First-principles data

InSr$_2$O$_3$H (I4mm, #107) was studied in r2SCAN, where its cell volume per atom equals 15.7 A^3/atom.

CuMnAs (P4/nmm) was studied in r2SCAN (remark: not the ground state; doubtful: it relaxed to a cell whose proportions differ from the given one's by over 8%), where its N(E) within ~0.2 eV of E$_F$ equals 0.364 states/eV per atom, its spin polarization near E$_F$ equals -16.05 % and its maximum local spin moment equals 4.196 Bohr magnetons. Experimentally, CuMnAs (tetragonal Cu2Sb type, P4/nmm) has an ordered moment of 3.6 μB (film, for Mn, 300 K, neutron diffraction).

Within HSE06, brookite (TiO$_2$) (ε_[001] = +1.6%, uniaxial) is found to have a calculated band-gap energy of 3.89 eV. In the lab, unstrained TiO2 (brookite, Pbca) shows a band gap of 3.2 eV.

Sn2STeSe2 (Cm) was studied in optPBE-vdW, where its formation energy equals -0.23 eV atom⁻¹.

Within r2SCAN, Rh$_2$PdZn$_3$ intermetallic (P4/mmm, #123) (at 4 gigapascals) is found to have an a of 2.981 Å, a c of 8.914 Å, a crystal density of 10.66 g cm⁻³, a mean nearest-neighbor separation of 2.565 Å, a shortest Pd–neighbor distance in the first coordination shell of 2.610 Å and a maximum first-shell bond length around palladium of 2.610 Å.

Ti$_2$NbMoN$_4$ (titanium niobium molybdenum nitride) (P$\bar{6}$m2, #187) was studied in PBEsol, where its calculated band-gap energy equals 0.00 eV.

WPt3 (P4/mmm) was studied in HSE06, where its N(E) within ~0.2 eV of E$_F$ equals 0.484 states/eV per atom and its average Fermi velocity equals 7.348 10⁵ m/s.

Rh2AgZn3 (P4/mmm) was studied in HSE06, where its bulk modulus B$_0$ equals 137 GPa.

Rb$_2$MgH$_4$ (rubidium magnesium hydride) (I4/mmm, #139) was studied in r2SCAN, where its calculated E$_g$^dir equals 4.098 eV.

VPd$_2$ intermetallic (Cmcm, #63) (in the unit cell of VCu$_2$) was studied in PBEsol, where its N(E) within ~0.2 eV of E$_F$ equals 0.881 states/eV per atom.

NiCdC$_2$O$_6$ (R$\bar{3}$, #148) ((0001) plane strained biaxially by -1%) was studied in HSE06, where its a equals 4.712 Å, its c equals 15.88 Å, its crystal density equals 4.749 g cm⁻³, its mean nearest-neighbor separation equals 1.459 Å, its shortest C–neighbor distance in the first coordination shell equals 1.278 Å and its maximum first-shell bond length around carbon equals 1.278 Å.

Within PBEsol, B2 FeSi (at 12 gigapascals) is found to have a C$_{44}$ of 140.6 GPa, an isotropic Poisson ratio (VRH) of 0.292, a longitudinal sound speed in the polycrystalline material of 8.523 km s⁻¹, an aggregate shear-wave velocity V$_S$ of 4.622 km s⁻¹ and an elastic Debye temperature θ$_D$ of 717.8 K. Measurements on FeSi (B20, P213) at ambient pressure find a Debye temperature of 680 K (from elastic constants).